First-principles data

According to r²SCAN+rVV10, C₁₆H₁₃ClN₂S [P1̄, #2] has an electron effective mass me* at 4° to [11̄0] of 6.8 mₑ and an electron effective mass me* at 2° to [110] of 32 mₑ.
According to r2SCAN, NiRh₄Pt₃ [I4/mmm, #139] has an atomic volume of 14.1 Å3/atom.
At the r²SCAN+rVV10 level, Tl₂MgSnSe₄ [I4̄2m, #121] shows an atomic volume of 27.5 Å3/atom.
According to r²SCAN+rVV10 shifted to the HSE06 gap, ScH₂Br₃ [P6₃/mmc, #194] has an index of refraction at 589 nm for light polarized perpendicular to the c-axis of 1.84 and a refractive index along the c axis at 589 nm of 1.97.
At the r2SCAN level, Sc4Rh5In [P4/mmm] shows a wavelength of the dip in reflectivity of 440 nm and a reflectivity at the dip of 31 %.
At the r2SCAN level, Ru₂ZrGa [P4/mmm, #123] shows an average QTAIM atomic volume of Ru of 18.1 Å^3, an average QTAIM atomic volume of Zr of 11.9 Å^3 and an average QTAIM atomic volume of Ga of 12.9 Å^3.
At the r2SCAN level, V₂RhPd₂ [I4/mmm, #139] shows an unscreened intraband plasma energy of 4.10 eV, a minimum principal-axis bare plasma energy ħω_p,min of 2.42 eV, a lowest plasmon energy of 10.04 eV, a plasmonic quality factor −ε1/ε2 at 633 nm of 0.17, a solar-weighted absorptance of an optically thick sample of 34 % and a visible light transmittance of a 10 nm film of 13 %.
According to r²SCAN + spin-orbit coupling, C₃₈H₃₂As₂ [C2, #5] has a hole-band spin splitting of 0.00 meV and a spin splitting of the conduction band of 0.00 meV.
At the r2SCAN level, GaIrO₄ [P2₁/c, #14] shows an elastic constant C44 of 167 GPa, an elastic constant C55 of 120 GPa, an elastic constant C66 of 158 GPa, an elastic constant C15 of 51.7 GPa, an elastic constant C25 of -25.2 GPa and an elastic constant C35 of 31.7 GPa.
At the r²SCAN+U level, Co₂TiO₄ (cobalt orthotitanate) [Imma, #74] shows an incompressibility of 175 GPa. As measured, Co2TiO4 (alloy, Fd-3m) has a bulk modulus of 175 GPa (high-pressure XRD).
At the r2SCAN level, Ta₂NbRu [P4/mmm, #123] shows a magnitude of CQ(Nb) of 49.4 MHz, a maximum niobium nuclear quadrupole resonance (NQR) frequency of 8.24 MHz, an EFG tensor eigenvalue Vzz for Ru of 9.39 ×10²¹ V/m², a ruthenium electric field gradient (EFG) asymmetry parameter of 0.00, a magnitude of CQ(Ru) of 104 MHz and a maximum ruthenium nuclear quadrupole resonance (NQR) frequency of 31.3 MHz.
At the r²SCAN+rVV10 level, C₇H₁₇NaO₁₀ [P2₁, #4] shows an elastic constant C44 of 11.6 GPa, an elastic constant C55 of 11.7 GPa, an elastic constant C66 of 19.7 GPa, an elastic constant C15 of 2.9 GPa, an elastic constant C25 of -5.9 GPa and an elastic constant C35 of 6.8 GPa.
According to r2SCAN, BaSc4In5 [P4/mmm] has an atomic volume of 24.9 Å3/atom.
At the r2SCAN level, Pt₂P [Cmc2₁, #36] shows a Pt 5d electron count per atom (filled states) of 8.8, an occupied Pt 5d band centre relative to EF of -4.08 eV, a P 3p electron count per atom (filled states) of 3.4 and an occupied P 3p band centre relative to EF of -5.95 eV.
According to r²SCAN+U, BiMnGaO₅ [Pbam, #55] has a Ga 4s electron count per atom (filled states) of 0.5, a gallium 4s band centre (filled states only, valence band top at zero) of -6.43 eV, a Ga 4p electron count per atom (filled states) of 0.7, a gallium 4p band centre (filled states only, valence band top at zero) of -4.42 eV, an O 2p electron count per atom (filled states) of 5.0 and an oxygen 2p band centre (filled states only, valence band top at zero) of -3.38 eV.
According to r2SCAN, Ba2RhPt3Ga4 [P-4m2] (remark: metallic, and in good metals electrons carry most of the heat) has a bulk-to-shear modulus ratio of 2.85, a speed of longitudinal sound waves of 3.66 km/s, a transverse speed of sound of 1.79 km/s, an average sound velocity of 2.01 km/s, a Debye temp. of 218 K and a minimum lattice thermal conductivity of 0.53 W/mK.
At the r2SCAN level, Mn2PdAu5 [Pbam] shows an EFG tensor eigenvalue Vzz for Mn of -0.27 ×10²¹ V/m², a manganese electric field gradient (EFG) asymmetry parameter of 0.31, a magnitude of CQ(Mn) of 2.15 MHz, a maximum manganese nuclear quadrupole resonance (NQR) frequency of 0.634 MHz, an EFG tensor eigenvalue Vzz for Pd of -3.39 ×10²¹ V/m² and a palladium electric field gradient (EFG) asymmetry parameter of 0.02.
According to r2SCAN, Li3Bi2ScS6 [C2/m] has a mean net atomic charge of Li from Bader analysis of 0.91 e, a mean net atomic charge of Bi from Bader analysis of 1.39 e, a mean net atomic charge of Sc from Bader analysis of 1.89 e and a mean net atomic charge of S from Bader analysis of -1.23 e.
According to r²SCAN+rVV10, KCdPu₂Br₈ [P2/m, #10] has a m(Pu) of 5.19 μB.
At the r2SCAN level, BaNb₂O₆ (barium metaniobate) [Pbam, #55] shows a bulk modulus B of 117 GPa.
According to r2SCAN, Sr₃Pd₃Al₈ [Immm, #71] (remark: metallic, and in good metals electrons carry most of the heat) has a bulk-to-shear modulus ratio of 1.32, a speed of longitudinal sound waves of 4.74 km/s, a transverse speed of sound of 2.91 km/s, an average sound velocity of 3.21 km/s, a Debye temp. of 345 K and a minimum lattice thermal conductivity of 0.76 W/mK.
According to r2SCAN, Na₂YScS₄ [P2/m, #10] has an EFG tensor eigenvalue Vzz for Y of 1.83 ×10²¹ V/m², an yttrium electric field gradient (EFG) asymmetry parameter of 0.57, an EFG tensor eigenvalue Vzz for Sc of 0.54 ×10²¹ V/m², a scandium electric field gradient (EFG) asymmetry parameter of 0.19, a magnitude of CQ(Sc) of 2.88 MHz and a maximum scandium nuclear quadrupole resonance (NQR) frequency of 0.616 MHz.
At the r2SCAN level, NiRh₂Ir [P4mm, #99] shows an absorption cross section per unit volume of a small sphere in water from 400 to 700 nm of 7.7 μm²/μm³ and an absorption cross section per unit volume of a small sphere in water from 700 to 1350 nm of 1.6 μm²/μm³.
According to r²SCAN+rVV10, Na2Ni2NpTe4 [C2/m] has a N(EF) with SOC of 0.48 per eV per atom.